Calculated properties

HSE gives the V_N^× defect (next to 1 Al, 2 Ga and 1 In) in InGa3Al2N6 (P2) (24 atoms per supercell) a calculated largest gap near EF of 2.147 eV and a calculated highest occupied to lowest unoccupied eigenvalue gap of 0.000 eV. DD-r2SCANH gives the Te_Se defect (site 3 of 4) in In3GaSe4 (R3m) (sublattice concentration 1/16) a calculated largest gap near EF of 1.410 eV and a calculated highest occupied to lowest unoccupied eigenvalue gap of 1.410 eV. HSE predicts that a neutral As-on-P antisite (site 2 of 4) in In5GaP4As2 (P3m1) (36-atom cell) has a calculated largest gap near EF of 0.952 eV and a calculated highest occupied to lowest unoccupied eigenvalue gap of 0.952 eV. r2SCAN+rVV10 gives the Se_P defect (next to 2 Al and 2 B) in GaAl3B2P6 (C2) (sublattice concentration 1/18) a calculated largest gap near EF of 0.841 eV and a calculated highest occupied to lowest unoccupied eigenvalue gap of 0.000 eV. DD-RSH-CAM gives the Pb_Sn defect in SnTiO3 (P-1) (sublattice concentration 1/6) a calculated largest gap near EF of 4.246 eV and a calculated highest occupied to lowest unoccupied eigenvalue gap of 4.246 eV. In the lab, undoped SnTiO3 (R-3) shows a band gap of 1.82 eV (powder, diffuse reflectance). r2SCAN0 gives Mg2Zn5CdSe8 (P1) (close pair) a calculated largest gap near EF of 3.456 eV and a calculated highest occupied to lowest unoccupied eigenvalue gap of 3.456 eV. HSE predicts that S substituting for O in Sr2OBr2 (Ibam) (1 in 6) has a calculated largest gap near EF of 3.990 eV and a calculated highest occupied to lowest unoccupied eigenvalue gap of 3.990 eV. GGA-PBEsol predicts that Tl6SI4 (P4/mnc) has a calculated largest gap near EF of 1.324 eV and a calculated highest occupied to lowest unoccupied eigenvalue gap of 1.324 eV. When it is measured, the band gap is 2.04 eV. GGA-PBEsol predicts that the Si_As defect (next to 1 Al and 3 In) in In2Al3As2Sb3 (Cm) (sublattice concentration 1/6) has a calculated largest gap near EF of 0.280 eV and a calculated highest occupied to lowest unoccupied eigenvalue gap of 0.000 eV. PBE0 gives the V_Zr^× defect in Ba2ZrPdO6 (Fm-3m) (40 atoms per supercell) (remark: doubtful) a calculated largest gap near EF of 1.069 eV. r²SCAN gives α-P3N5 (C2/c) a calculated largest gap near EF of 4.150 eV and a calculated highest occupied to lowest unoccupied eigenvalue gap of 4.150 eV. Measurements on P3N5 (amorphous) find an optical gap of 5.1 eV (film, approximate value). HSE12s predicts that the Ir_Si defect (site 2 of 3) in moissanite-6H (SiC) (sublattice concentration 1/24) has a calculated largest gap near EF of 1.087 eV, a calculated highest occupied to lowest unoccupied eigenvalue gap of 0.038 eV, a total spin magnetic moment of the cell of 1 Bohr magnetons and a maximum site-projected spin moment of 0.370 Bohr magnetons. Measurements on undoped SiC (6H, P63mc) find a band gap of 2.86 eV (300 K).